{"compound": "ordered Sn0.1875Si0.3125Ge0.5", "space_group": "Pmm2", "method": "PET-MAD-S 1.6 (machine-learned potential)", "θ_D from the mean sound velocity [K]": 328.9}
{"compound": "beta-Li3VO4", "system": "-0.75% (001) biaxial strain", "measured": "unstrained Li3VO4 (Pmn21): optical gap 3.87 eV (single crystal, UV-visible transmission edge)", "method": "r2SCANh", "calculated energy band gap [eV]": 5.32}